Within LDA, V$_{O}^{0}$ in Mg1 O1 Sc2 Y1 (P4/mmm) (30-atom supercell, referenced to the pure elements) (remark: doubtful: it includes the strain energy of another functional's geometry) is found to have a defect formation enthalpy ΔH$_f$ of 7.22 eV.

As measured, SrTeO4 (Pbcn) has a volume of 15.40 Å³/atom (295 K, diffraction). strontium tellurate (P2/c) was studied in BEEF-vdW, where its average volume per atom equals 15.3 Å^3/atom.

Nb$_{i}^{0}$ in yttrium niobate (P2/c) (24-atom host supercell) was studied in WC, where its M$_{tot}$ per cell equals 0.985 μB and its max. atomic spin moment m$_s$ equals 0.373 μB.

Within TM, Sn$_{Al}$ in Al1 Ga1 S4 Sr1 (P4/nbm) (sublattice concentration 1/4) is found to have a M$_{tot}$ per cell of 0.998 μB and a max. atomic spin moment m$_s$ of 0.197 μB.

As measured, Ge0.3Si0.7 (alloy, amorphous) has an optical gap of 1.5 eV (film, hydrogenated (a-SiGe:H), Tauc plot). Within HSEsol, ordered Ge$_{0.3}$Si$_{0.7}$ (I-4m2) is found to have a theoretical largest energy gap near the Fermi level of 0.893 eV and a theoretical energy of the lowest unoccupied state relative to the highest occupied state of 0.893 eV.

Within optPBE-vdW, Ba2 Nb1 O4 (I4/mmm) is found to have a theoretical VBM–CBM gap of 0.00 eV.

the (110) Al3 Co2 Nb1 surface (P4/mmm) (6.0-Å-thick slab) was studied in HSE06, where its theoretical VBM–CBM gap equals 0.00 eV.

the (100) alpha-TiAu surface (8.3-Å-thick slab) was studied in r²SCAN+SOC, where its DOS within ~0.2 eV of E$_F$ equals 0.943 states/eV per atom.

Within MACE-MPA-0 (machine-learned potential), Au2 Ba8 P1 (C2/m) is found to have a ΔH$_f$ of -0.47 eV per atom.

the (100) ordered Ga$_{0.2}$Al$_{0.8}$As$_{0.2}$Sb$_{0.8}$ surface (Imm2) (8.6-Å-thick slab) was studied in HSE06, where its ionisation energy equals 5.33 eV.

the (110) C1 Ga1 Ti3 surface (C2/m) (8.9-Å-thick slab) was studied in HSE06, where its DOS within ~0.2 eV of E$_F$ equals 0.439 states/eV per atom.

Ba substituting for Sr in SrPd4Si (Pmma) (1 in 4) was studied in r2SCAN, where its DOS within ~0.4 eV of E$_F$ equals 0.320 states/eV per atom.

Within PBEsol+D3(BJ), Cd$_{Cu}$ in Cu1 La2 Li1 O2 S2 (P-4m2) (sublattice concentration 1/4) (remark: doubtful: it includes the strain energy of another functional's geometry) is found to have a substitution energy E$_{sub}$ of 1.64 eV.

V$_{Se}^{0}$ (site 3 of 3) in a sheet of ordered Hf$_{0.75}$Ti$_{0.25}$S$_{1.25}$Se$_{0.75}$ (36-atom host supercell) was studied in r2SCAN (remark: doubtful), where its M$_{tot}$ per cell equals 2 μB.

Within r2SCAN, the (010) surface of Sc6Sb5Te (C2/m) (6.2 Å film) is found to have a vacuum work function of 4.08 eV.

Within r²SCAN+SOC, the (110) H6 Ir1 K2 Na1 surface (Fm-3m) (8.5-Å-thick slab) is found to have a theoretical VBM–CBM gap of 1.96 eV.

Within HSE06, V$_{Zr}^{0}$ in Ge3 Ta2 Zr3 (P6$_3$/mcm) (32-atom supercell, referenced to the pure elements) (remark: doubtful: it includes the strain energy of another functional's geometry) is found to have a defect formation enthalpy ΔH$_f$ of 3.30 eV.

W$_{Sc}$ (site 1 of 3) in P3 Sc7 (P6$_3$mc) (sublattice concentration 1/28) was studied in PBEsol, where its DOS within ~0.4 eV of E$_F$ equals 0.938 states/eV per atom.

P$_{Te}$ (site 1 of 2) in Bi1 In4 Te3 (I4/mmm) (sublattice concentration 1/12) was studied in PBEsol, where its DOS within ~0.4 eV of E$_F$ equals 0.346 states/eV per atom.

Mn$_{Cd}$ (next to 2 S, 1 Se and 1 Te) in Cd6 S4 Se1 Te1 (P1) (sublattice concentration 1/12) was studied in r²SCAN0, where its theoretical largest energy gap near the Fermi level equals 2.079 eV, its theoretical energy of the lowest unoccupied state relative to the highest occupied state equals 2.079 eV, its M$_{tot}$ per cell equals 5 μB and its max. atomic spin moment m$_s$ equals 4.525 μB.

Within PBEsol+DMFT, C1 Co1 Cr2 Ir1 (C2/m) is found to have a theoretical VBM–CBM gap of 0.00 eV.

Within HSE06, O16 Ti7 W1 (P1) is found to have a max. atomic spin moment m$_s$ of 1.257 μB.

Lu2Cu2Co2AsP3 (C2) was studied in SevenNet-l3i5 (machine-learned potential), where its speed of sound (shear waves, polycrystal) equals 2.107 km/s and its Θ$_D$ (elastic) equals 289.5 K.

Within PBEsol, ordered InSe$_{0.5}$S$_{0.5}$ (P2/m) is found to have a lowest optical phonon frequency at Γ (imaginary shown as negative) of 37.67 cm^-1.

the (010) ordered Ga$_{0.5}$Al$_{0.5}$P$_{0.5}$Sb$_{0.5}$ surface (Cm) (8.2-Å-thick slab) was studied in PBEsol, where its electron affinity χ equals 3.90 eV.

Within r2SCAN, Ge1 La6 Se5 (C2/m) is found to have a DOS within ~0.4 eV of E$_F$ of 0.498 states/eV per atom.

Within HSE06, the (010) Ca6 F1 O5 surface (C2/m) (5.1-Å-thick slab) is found to have a vacuum work function of 2.34 eV.

Ga2 In4 La1 Pd1 (P4/mmm) was studied in LDA, where its DOS within ~0.4 eV of E$_F$ equals 0.335 states/eV per atom.

A neutral V-on-Ti antisite (site 4 of 4) in Ti4TaV3Si8 (Pmm2) (32-atom cell, from the pure elements) was studied in PBEsol, where its defect formation enthalpy ΔH$_f$ equals 0.47 eV.

Within PET-MAD-S 1.6 (machine-learned potential), Ca2 Cu2 Ga1 (C2/c) is found to have a ΔH$_f$ of -0.29 eV per atom.

Experiment gives GaP (phase not stated) a band gap of 2.26 eV (indirect, approximate). GaP (R-3m) was studied in r²SCAN+D3(BJ), where its theoretical VBM–CBM gap equals 1.02 eV.

Sb$_{As}$ in As1 Sc4 Te3 (Cmmm) (sublattice concentration 1/4) was studied in PBEsol, where its substitution energy E$_{sub}$ equals 1.01 eV.